Computed values

We ran DFT (r2SCAN) on Cu3FeS4 (space group P3m1) and found that its shear modulus is 27 GPa and its Young's modulus is 74 GPa. We ran DD-r2SCANH with spin-orbit coupling on NaBa4Ga2B8O18Br3 (space group P42nm, no. 102) and found that its calculated band gap is 6.39 eV. We ran DFT (r2SCAN) on the Sr3Zr4Ge(AsO4)8 (100) surface (space group Cm, no. 8) and found that its surface energy is 0.57 J/m2. When the CoTi4S8 (11-1) surface (space group C2/m, no. 12) is calculated with DFT (r2SCAN), the work function is 5.19 eV. When the (100) surface of Mo3Al2N (space group P4132) is calculated with DFT (r2SCAN), the work function is 4.31 eV. We ran DFT (r2SCAN) on Ti2InN (space group P63/mmc) and found that its density is 6.52 g/cm³, its energy above competing phases is -39 meV/atom, its cohesive energy is 5.34 eV/atom and its states at Fermi level is 0.55 per eV per atom. Experimentally, it has a density of 6.54 g/cm³ (hexagonal, X-ray density). We ran r2SCAN+rVV10 on perfluoropentacene (tetradecafluoropentacene) and found that its volume is 10.4 Å³/atom. In experiments on it, the volume is 11.07 Å³/atom (173 K, diffraction). We ran r2SCAN+rVV10 on RuSi2 (space group Cmce) and found that its calculated band gap is 0.78 eV. When Rh on Ge's site in Ge3Si13 (space group P1) is calculated with the study of a defect (r2SCAN, against HSE06's band edges), the defect's formation energy in mid-gap, under the growth that favours it is 2.15 eV. When Lu8Y7GaO16(O2)8 (space group Cm, no. 8) is calculated with DFT (r2SCAN), the volume is 12.3 Å³/atom. When Sr3Ga4O9 (space group P-1, no. 2) is calculated with hybrid DFT (HSE06), the calculated band gap is 4.68 eV. We ran DFT (r2SCAN) on ScZr2Sb (space group P42/mmc, no. 131) (remark: the magnetic order is undecided) and found that its net magnetic moment is 0.01 μB/atom. When the CaZn15Be16Te32 (211) surface (space group I-4m2, no. 119) is calculated with DFT (r2SCAN), the surface energy is 0.51 J/m2. We ran r2SCAN+U on Fe2Ge3O8 (space group C2/m, no. 12) and found that its volume is 10.6 Å³/atom. We ran r2SCAN+U ΔSCF, scaled to measurement on barium magnesium diphosphate (space group P21/c, no. 14) and found that its estimated energy of Ce³⁺'s lowest 4f-5d absorption is 4.46 eV. When YScO3 (space group Pnma) is calculated with the study of doping limits (r2SCAN, against HSE06's band edges), the p-type doping limit above the valence-band top is 0.71 eV and the n-type doping limit below the conduction-band bottom is 0.71 eV. We ran DFT (PBEsol) on PtSbTe (space group P213, no. 198) and found that its bulk modulus is 107 GPa. We ran DFT (r2SCAN) on LiZrGa2 (space group P4/mmm) and found that its bulk modulus is 88 GPa. We ran DFT (r2SCAN) on NaMg31Ge16 (space group I-43m, no. 217) and found that its bulk modulus is 54 GPa. We ran DFT (r2SCAN) on RbIn (space group R-3m, no. 166) and found that its formation energy is -0.19 eV/atom. When Mg2Cu (space group Fddd, no. 70) is calculated with RPBE, the adsorption energy of H by RPBE is -0.191 eV, the adsorption energy of CO by RPBE is -0.50 eV and the adsorption energy of H less that of CO by RPBE is 0.31 eV. When the Rh3Sn7 (111) surface (space group Im-3m, no. 229) is calculated with DFT (r2SCAN), the work function is 4.30 eV. We ran DFT (r2SCAN) on magnesium indium telluride (space group I-4, no. 82) (remark: no self-trapped carrier was found) and found that its electron self-trapping energy is 0.00 eV and its self-trapping energy of an electron on a metal or metalloid is 0.00 eV. We ran DFT (r2SCAN) on interstitial F in Zr3InN (space group Cmcm) and found that its binding energy of one added F atom is 3.41 eV, its volume that one added F atom takes up is 5.8 Å³ and its change of the cell's net moment with one F atom added is 0.00 μB.